rutile cobaltous fluoride, (001) biaxial strain, ε = -4.5% / PBEsol / magnetic moment 0.0 μB per atom
cubic CdNd [Pm3̄m], (110) biaxial strain, ε = +2% / PBEsol / magnetic moment 1.9 μB per atom
trigonal HfS₅Se₅V₄ [P3m1] / PBE+D3(BJ) (remark: doubtful) / magnetic moment 0.2 μB per atom
rhombohedral nickelous oxide [R3̄m], (0001) biaxial strain, ε = -1.5% / AM05 / magnetic moment 0.0 μB per atom
rhombohedral In₃O₆Ti [R3], +3.6% strain along [112̄0], no Poisson relaxation / PBEsol / magnetic moment 0.0 μB per atom
tetragonal Co₃Fe₂Pt₃ [P4̄m2], (001) biaxial strain, ε = +1.6% / PBEsol / magnetic moment 1.5 μB per atom
cubic NiPd [Pm3̄m] / WC / magnetic moment 0.5 μB per atom
cubic HfNi₅ [F4̄3m], 10 GPa / PW91 / magnetic moment 0.1 μB per atom
orthorhombic CoCu₂Ni [Imm2], +1.5% [001] uniaxial strain / PBEsol / magnetic moment 0.5 μB per atom
cubic PtSiTi [F4̄3m] / WC / magnetic moment 0.1 μB per atom
beta-cobalt metal / PBEsol / magnetic moment 1.6 μB per atom [measured: saturation moment per atom 1.7 μB (fcc, approximate value)]
MnCoS [F-43m] / WC / magnetic moment 1.3 μB per atom
gamma′-Fe4C [Pm-3m], spins ferromagnetic / r²SCAN / magnetic moment 2.1 μB per atom
Ba₂GdO₆Sb double perovskite / PBE / magnetic moment 0.7 μB per atom
BaFeC2O6 [R-3c] / r²SCAN / magnetic moment 0.4 μB per atom
cubic GaMo₄Se₈, (001) biaxial strain, ε = -0.8% / PBE (remark: doubtful: the smearing may have much effect on the result) / magnetic moment 0.1 μB per atom
CsCdMnF6 [Imma] / r²SCAN / magnetic moment 0.0 μB per atom
cubic Ba₂O₆RuZr [Fm3̄m] / SCAN / magnetic moment 0.0 μB per atom
hexagonal Co₃Ge₂Nb₃Si [P6̄2m] / r²SCAN (remark: doubtful) / magnetic moment 0.3 μB per atom
tetragonal FeMnNi₆ [P4/mmm], (001) biaxial strain, ε = -0.8% / LDA / magnetic moment 1.1 μB per atom
La2Co2AlAs [P4mm] / PBE / magnetic moment 0.1 μB per atom
trigonal Co₂Rh [P3̄m1] / r²SCAN / magnetic moment 1.5 μB per atom
FePt2Pd [P4/mmm], on the lattice of FePt2Ni / r²SCAN / magnetic moment 1.2 μB per atom
CoNiO₄, nanosheet, uniaxial ε = +2% along the shortest lattice translation / r²SCAN / magnetic moment 0.2 μB per atom
hexagonal Al₃FeY₁₀ [P6₃/mmc] / PBE / magnetic moment 0.0 μB per atom
RuCo [R-3m] / PBE (remark: not the ground state) / magnetic moment 0.6 μB per atom
tetragonal B₂Co₂O₆Sr [I4̄2m] / r²SCAN / magnetic moment 0.0 μB per atom
orthorhombic manganese(III) orthophosphate [Cmcm], (001) biaxial strain, ε = +2% / PBE / magnetic moment 0.7 μB per atom
LiCaVF6 [P-31c], on the lattice of LiCaInF6 / PBE+U / magnetic moment 0.2 μB per atom
Ruddlesden–Popper FFeO₃Sr₂, (001) biaxial strain, ε = +1% / HSE06 / magnetic moment 0.7 μB per atom
CoFeNi [P3m1] / PW91 / magnetic moment 1.6 μB per atom [measured: Fe0.333Co0.333Ni0.333 (alloy, Fm-3m): saturation moment per atom 1.702 μB (5 K, SQUID magnetometry)]
rhombohedral HgSnTe₄Ti [R3m] / rVV10 / magnetic moment 0.1 μB per atom